Calculated properties

r2SCAN gives Mo3W2N5 in P-6m2, no. 187 a mean atomic volume of 10.2 Å³/atom.
PBEsol predicts that Mn3NbHg8 in P3m1 (at 10 GPa) has a mean atomic volume of 18.8 Å³/atom.
HSE06 predicts that PdNiAg2Cs2Se4 in Pmm2, no. 25 has a mean atomic volume of 29.5 Å³/atom.
MACE-MPA-0 (machine-learned potential) gives AgTlMnTe2 in F222 (at 1.5 GPa) a mean atomic volume of 27.9 Å³/atom.
PBEsol predicts that HfAu2Se3 in C2/m, no. 12 has a mean atomic volume of 22.8 Å³/atom.
EAM (force field) gives Al4CoNi2 in R-3m, no. 166 a mean atomic volume of 16.7 Å³/atom.
MACE-MPA-0 (machine-learned potential) predicts that Mg2SiGeO6 in C2/m, no. 12 has a mean atomic volume of 8.9 Å³/atom.
SG4 gives Y8P4TeSe3 in Imm2, no. 44 a mean atomic volume of 23.3 Å³/atom.
SevenNet-0+D3(BJ) (machine-learned potential) predicts that Al2InSc4N7 in R-3m, no. 166 (at 1.5 GPa) has a mean atomic volume of 10.4 Å³/atom.
PET-OMAD-S (machine-learned potential) predicts that Rb2SiH6 in Fm-3m, no. 225 has a mean atomic volume of 14.2 Å³/atom.
r2SCAN gives IrFeCaGe2 in F222, no. 22 (F222 order) a mean atomic volume of 17.6 Å³/atom.
PET-OMAD-S (machine-learned potential) predicts that SnCu2SiP4 in I-4, no. 82 has a mean atomic volume of 19.0 Å³/atom.
BEEF-vdW gives NdTe3 in Cmcm, no. 63 a mean atomic volume of 32.8 Å³/atom. Experimentally, NdTe3 (Ama2) has a volume of 30.64 Å³/atom (diffraction).
r2SCAN+rVV10 predicts that C16H14IN3Te2 in P1 (remark: doubtful: the cell isn't fully relaxed) has a mean atomic volume of 12.3 Å³/atom.
PET-OMAD-S (machine-learned potential) predicts that GaIn3Te4 in Pmmm, no. 47 has a mean atomic volume of 28.0 Å³/atom.
rigid-ion Morse (force field) predicts that ZrBaO3 in I4/mcm, no. 140 (remark: doubtful) has a mean atomic volume of 14.8 Å³/atom. In the lab, ZrBaO3 (Pm-3m) shows a volume of 14.73 Å³/atom (diffraction).